Within PBE, MgCuMn4O8 (space group F-43m) is found to have a largest atomic spin magnetic moment of 2.166 μB.

Within SevenNet-l3i5+D3(BJ) (machine-learned potential), monoclinic Si5GeN8 (space group Pm) (-1.5% biaxial strain in the (001) plane) is found to have an energy relative to the unstrained structure of 6.278 meV per atom and an average in-plane stress (tensile positive) of -6.313 GPa.

CuAu-ordered Ga2AsP (+3% biaxial strain in the (001) plane) was studied in rSCAN, where its volume equals 22 Å³/atom.

tetragonal Zn2NiPd (space group P4/mmm) (-1.6% uniaxial strain along [110]) was studied in PBE, where its avg. transverse strain εT equals 0.843 %.

orthorhombic PdCo2Si6 (space group Immm) was studied in PBEsol, where its average DOS within approximately ±0.2 eV of the Fermi level equals 0.294 states/eV per atom.

A 2D sheet of SnZrN2Cl2 was studied in PBE, where its E_vac − E_CBM equals 5.6 eV.

Within LDA, hexagonal GaInO3 (space group P6_3/mmc) (-1.5% biaxial strain in the (11-20) plane) is found to have a volume of 11 Å³/atom. Measurements on unstrained GaInO3 (P63/mmc) find a volume of 11.42 Å³/atom (diffraction).

rhombohedral ZrCdAu6Se6 (space group R3) was studied in PET-MAD-S 1.6 (machine-learned potential), where its volume equals 25 Å³/atom.

Within LDA, InSbNAs (space group P3m1) (on the lattice of InGaNAs) (remark: doubtful) is found to have an average Fermi velocity of 6.065 10⁵ m/s.

Within HSE06@PBE, trigonal carbon dioxide (CO2) (space group P3_121) is found to have a theoretical direct gap Eg,dir of 8.774 eV.

Within r2SCAN, hexagonal InCsO2 (space group P6_3/mmc) (at 4 GPa) is found to have an orientationally averaged effective hole mass (harmonic average) of 1.030 m_0.

monoclinic Al4SbPAs2 (space group Pm) (-3% biaxial strain in the (001) plane) was studied in HSE06@PBE, where its theoretical band gap equals 0.8 eV.

Within rigid-ion Morse (force field), rhombohedral CaSrO2 (space group R-3m) is found to have a Hill shear modulus of 52.00 GPa, an aggregate Young's modulus Y (VRH) of 132.0 GPa, an elastic stiffness constant C11 of 158.9 GPa, an elastic stiffness constant C12 of 54.11 GPa, an elastic stiffness constant C13 of 70.97 GPa and an elastic stiffness constant C33 of 147.1 GPa.

cubic Zn3Ni2Si (space group Fd-3m) was studied in PBE, where its lattice parameter a equals 10.73 Å, its crystal density equals 7.337 g cm⁻³, its mean nearest-neighbour (NN) spacing equals 2.420 Å, its shortest center-to-vertex distance in the Zn coordination polyhedron equals 2.497 Å and its maximum distance from Zn to its first-shell neighbors equals 2.850 Å. Measurements on it find a = 10.718 Å (eta (unfilled Ti2Ni type)).

orthorhombic HfAl2CaO6 (space group Imm2) (-1.2% uniaxial strain along [100]) was studied in LDA, where its electron effective mass equals 1.12 m_0.

Within PBE+U, monoclinic Cr2AgLi3O6 (space group C2/m) is found to have a largest atomic spin magnetic moment of 2.240 μB.